r²SCAN+U run on AgCrF6 [P-1] finished: compression modulus = 31 GPa
r²SCAN+rVV10 run on Cd(H2PO4)2·2H2O [P21/c] finished: compression modulus = 45 GPa
DFT (r2SCAN) run on CuMgTi(PO4)3 [R3c] finished: compression modulus = 137 GPa
r²SCAN+rVV10 run on Sb2Se [C2/m] finished: compression modulus = 42 GPa
DFT (r2SCAN) run on Tb2Ir3Ge5 [Ibam] finished: compression modulus = 154 GPa
DFT (r2SCAN) run on SrSi(AsO4)2 [C2/m] finished: compression modulus = 81 GPa
r²SCAN+rVV10 run on HgCdS2 [Pmn21] finished: compression modulus = 62 GPa
DFT (r2SCAN) run on La6IrGa2 [Amm2] finished: compression modulus = 50 GPa
DFT (r2SCAN) run on ordered YAs0.5P0.5 [P4/mmm] finished: compression modulus = 86 GPa
r²SCAN+U run on MgFeV(P2O7)2 [P1] finished: compression modulus = 71 GPa
DFT (r2SCAN) run on NbWMn4 [P-3m1] finished: compression modulus = 122 GPa
DFT (r2SCAN) run on WPt3 [Pmmn] finished: compression modulus = 307 GPa
DFT (r2SCAN) run on Ni4SnSb12 [Im-3] finished: compression modulus = 80 GPa
DFT (r2SCAN) run on FePd5Zn4 [P4/mmm] finished: compression modulus = 157 GPa
DFT (r2SCAN) run on V4GeC2As [P-6m2] finished: compression modulus = 203 GPa
DFT (r2SCAN) run on KSb2O4(PO4) [C2/c] finished: compression modulus = 85 GPa
DFT (r2SCAN) run on BaIr4In2Sn4 [I-42m] finished: compression modulus = 122 GPa
DFT (r2SCAN) run on HfZr6Ti2 [P6/mmm] finished: compression modulus = 102 GPa
DFT (r2SCAN) run on Nb6WPd [I4/mmm] finished: compression modulus = 198 GPa
DFT (r2SCAN) run on CoNiCuAl [F-43m] finished: compression modulus = 164 GPa
DFT (r2SCAN) run on Sr2Rh12Ge7 [P-6] finished: compression modulus = 168 GPa
DFT (r2SCAN) run on NaClO4·H2O [C2/c] finished: compression modulus = 16 GPa
DFT (r2SCAN) run on BaSr2Ge4 [Immm] finished: compression modulus = 43 GPa
r²SCAN+rVV10 run on Sc2TiTe4 [C2/m] finished: compression modulus = 49 GPa
DFT (r2SCAN) run on Hf3Si2 [P4/mbm] finished: compression modulus = 150 GPa
DFT (r2SCAN) run on La2Ir4PdAs3 [P-4m2] finished: compression modulus = 169 GPa
DFT (r2SCAN) run on Sc3Ru2Pd [P4/mmm] finished: compression modulus = 140 GPa
DFT (r2SCAN) run on ordered CaGa0.5Al0.5 [Cmcm] finished: compression modulus = 45 GPa
DFT (r2SCAN) run on Y2Ag3Au [P4mm] finished: compression modulus = 88 GPa
DFT (r2SCAN) run on CaLaIn6 [P4/mmm] finished: compression modulus = 48 GPa
DFT (r2SCAN) run on Ba3Ga2Al4 [P-6m2] finished: compression modulus = 39 GPa
DFT (r2SCAN) run on δ′-SrSiO3 [P21/c] finished: compression modulus = 86 GPa; vs experiment: SrSiO3 (Pm-3m): bulk modulus 211 GPa (diamond-anvil cell P-V data)